First-principles data

We ran MS0 on beta-Sn [I41/amd] (-1% biaxial strain in the (110) plane) and found that its DOS within ~0.2 eV of EF is 0.459 states/eV per atom, its avg. Fermi velocity vF is 13.14 10⁵ m/s, its free-carrier plasma energy averaged over all directions is 9.173 eV and its (ρλ)_avg over directions is 8.475 10⁻¹⁶ Ω m². We ran SCAN on the Ba-Mg-Rh compound Ba2MgRh [R3m, #160] and found that its atomic volume is 40 Å^3/atom. We ran rev-vdW-DF2 on AlLaPAs [R3m, #160] (remark: doubtful) and found that its electron effective mass m* is 0.14 m_e. When unstrained MnSiO3 (P-1) is measured, the volume is 11.60 Å³/atom (diffraction). When MnSiO3 [R-3] (+1.6% biaxial strain in the (0001) plane) is calculated with r²SCAN, the atomic volume is 10 Å^3/atom. We ran HSE06 on CuInSn [P63mc] and found that its DOS within ~0.2 eV of EF is 0.381 states/eV per atom. When the Sr-Y-Pb compound SrYPb4 [I-4m2, #119] is calculated with HSE06, the DOS within ~0.2 eV of EF is 0.556 states/eV per atom. We ran HSE06 on the La-Sc-Ni-Cu compound LaScNiCu [Amm2, #38] (constrained to the LaYNiCu lattice) (remark: doubtful) and found that its avg. Fermi velocity vF is 3.799 10⁵ m/s. When SrPb4Se5 [Immm] is calculated with r²SCAN, the E_form is -1.0 eV atom⁻¹.